Simulation summary

1. ScB2AlN4 in P-42m, No. 111: GGA-PBEsol ρ_calc 3.517 g/cm^3, average distance from each atom to its closest neighbor 1.732 angstrom, cell parameter a 4.031 angstrom, unit-cell parameter c 4.347 angstrom, average distance from the B site to its 4 nearest neighbors 1.661 angstrom
2. AlInCu2O4 in P-31m, No. 162: GGA-PBE ρ_calc 5.683 g/cm^3, average distance from each atom to its closest neighbor 1.926 angstrom, cell parameter a 5.397 angstrom, unit-cell parameter c 11.57 angstrom
3. SnSi7 in R3m: GGA-PBEsol ρ_calc 3.028 g/cm^3, average distance from each atom to its closest neighbor 2.374 angstrom, cell parameter a 3.932 angstrom, unit-cell parameter c 38.74 angstrom, average distance from the Sn site to its 4 nearest neighbors 2.522 angstrom
4. ScGaLi2O4 in C2/m, No. 12: GGA-PBEsol ρ_calc 4.228 g/cm^3, average distance from each atom to its closest neighbor 2.040 angstrom, cell parameter a 9.857 angstrom, unit cell dimension b 2.995 angstrom, unit-cell parameter c 5.192 angstrom, interaxial angle β in the conventional cell 99.32 degrees
5. Al2GaAs3 in P3m1, No. 156: GGA-PBE ρ_calc 4.083 g/cm^3, average distance from each atom to its closest neighbor 2.482 angstrom, cell parameter a 4.048 angstrom, unit-cell parameter c 19.98 angstrom, average distance from the As site to its 4 nearest neighbors 2.485 angstrom
6. L12-ordered Pt3Cr: GGA-PBEsol ρ_calc 18.40 g/cm^3, average distance from each atom to its closest neighbor 2.729 angstrom, cell parameter a 3.860 angstrom, average distance from the Cr site to its 12 nearest neighbors 2.729 angstrom [measured: a = 3.873 Å (diffraction)]
7. SnPtTe4 in P-3m1: PBE+D3(BJ) ρ_calc 8.428 g/cm^3, average distance from each atom to its closest neighbor 2.856 angstrom, cell parameter a 4.117 angstrom, unit-cell parameter c 11.06 angstrom, average distance from the Te site to its 3 nearest neighbors 2.856 angstrom
8. Al2RhLi in Fm-3m, No. 225, (001) biaxial strain, ε = +2%: GGA-PBEsol ρ_calc 5.006 g/cm^3, average distance from each atom to its closest neighbor 2.605 angstrom, shortest Rh–neighbor distance in the first coordination shell 2.605 angstrom, largest Rh–ligand distance in the first coordination shell 2.605 angstrom, εzz (z normal to the (001) plane) -2.440 %
9. PbGeSTe in Pmm2, No. 25: GGA-PBEsol ρ_calc 6.863 g/cm^3, average distance from each atom to its closest neighbor 2.807 angstrom, cell parameter a 4.153 angstrom, unit cell dimension b 6.053 angstrom, unit-cell parameter c 4.230 angstrom, average distance from the Ge site to its 6 nearest neighbors 2.988 angstrom
10. ordered Cd0.5Zn0.5Se in R3m, No. 160: r²SCAN ρ_calc 5.424 g/cm^3, average distance from each atom to its closest neighbor 2.519 angstrom, cell parameter a 4.156 angstrom, unit-cell parameter c 41.22 angstrom, average distance from the Se site to its 4 nearest neighbors 2.559 angstrom
11. LaLuTa2O8 in P2: GGA-PBE ρ_calc 8.402 g/cm^3, average distance from each atom to its closest neighbor 2.000 angstrom, cell parameter a 5.195 angstrom, unit cell dimension b 5.714 angstrom, unit-cell parameter c 5.378 angstrom, interaxial angle β in the conventional cell 95.73 degrees
12. CuH4VO4 in P-1, No. 2: rVV10 ρ_calc 3.146 g/cm^3, average distance from each atom to its closest neighbor 1.178 angstrom, cell parameter a 2.996 angstrom, average distance from the V site to its 6 nearest neighbors 2.039 angstrom
13. Ni3Pt4Pd in P4mm, No. 99: GGA-PBEsol ρ_calc 16.55 g/cm^3, average distance from each atom to its closest neighbor 2.575 angstrom, cell parameter a 3.800 angstrom, unit-cell parameter c 7.386 angstrom, average distance from the Pd site to its 12 nearest neighbors 2.689 angstrom
14. Be2Zn3S4Se in R3m: GGA-PBEsol ρ_calc 3.939 g/cm^3, average distance from each atom to its closest neighbor 2.198 angstrom, cell parameter a 3.680 angstrom, unit-cell parameter c 45.43 angstrom, average distance from the Be site to its 4 nearest neighbors 2.178 angstrom
15. TiC in P6_3mc, No. 186: GGA-PBEsol ρ_calc 4.528 g/cm^3, average distance from each atom to its closest neighbor 2.014 angstrom, cell parameter a 3.139 angstrom, unit-cell parameter c 41.18 angstrom, average distance from the Ti site to its 4 nearest neighbors 2.085 angstrom [measured: TiC (cubic, Fm-3m): density 4.9 g/cm³]
16. Li3SbTe4 in Pmm2: GGA-PBE ρ_calc 4.103 g/cm^3, average distance from each atom to its closest neighbor 2.711 angstrom